Calculated properties

compound  symmetry  system  functional  remark  ω_max(Γ) [1/cm]  lab value
Ba5SSe4  Immm  -  PET-OMAD-S (machine-learned potential)  without LO-TO splitting  188  -
cubic LaPdSb  F-43m  -  DFT (LDA)  without LO-TO splitting  153  -
tetragonal WPt₂  I4/mmm  using the TaPt₂ cell parameters  hybrid DFT (HSE06)  without LO-TO splitting  160  -
rhombohedral La₂PtTe  R-3m  -  HISS  without LO-TO splitting  145  -
rhombohedral LiIrBi₂O₆  R3  (11-20) in-plane biaxial strain of -1.2%  DFT (PBEsol)  without LO-TO splitting  631  -
NaZnSH  R-3m  -  DFT (r2SCAN)  without LO-TO splitting  1666  -
scheelite-type CaMoO4  I41/a  +1% uniaxial strain along [001]  DFT (PBEsol)  without LO-TO splitting  878  unstrained CaMoO4 (scheelite, I41/a): highest zone-centre phonon = 880 cm⁻¹ (powder, Raman)
tetragonal IrNiIn₄  P4/mmm  -  DFT (r2SCAN)  without LO-TO splitting  180  -
KAuICl  R3m  -  DFT (r2SCAN)  without LO-TO splitting  307  -
orthorhombic Ta₃Ir₅  Amm2  external pressure of 3 GPa  DFT (r2SCAN)  without LO-TO splitting  216  -
orthorhombic Fe₂NiPd  Cmmm  using the Fe₂PtPd cell parameters  hybrid DFT (HSE06)  without LO-TO splitting  225  -
rhombohedral Zr₃N₂  R-3m  uniaxial strain ε = +1.2% along [1-100]  PET-MAD-S 1.6 (machine-learned potential)  without LO-TO splitting  457  -
hexagonal SrSn₅  P6/mmm  using the SrIn₅ cell parameters  PET-OMAD-S (machine-learned potential)  without LO-TO splitting  147  -
In7N3Sb4  R3  -  PET-OMAD-S (machine-learned potential)  without LO-TO splitting  477  -
cubic CrCo₂In  Fm-3m  using the TiCo₂In cell parameters  SevenNet-l3i5 (machine-learned potential)  without LO-TO splitting  195  -
NbVPt8  Cmmm  on the lattice of NbVAu8  DFT (PBEsol)  without LO-TO splitting  208  -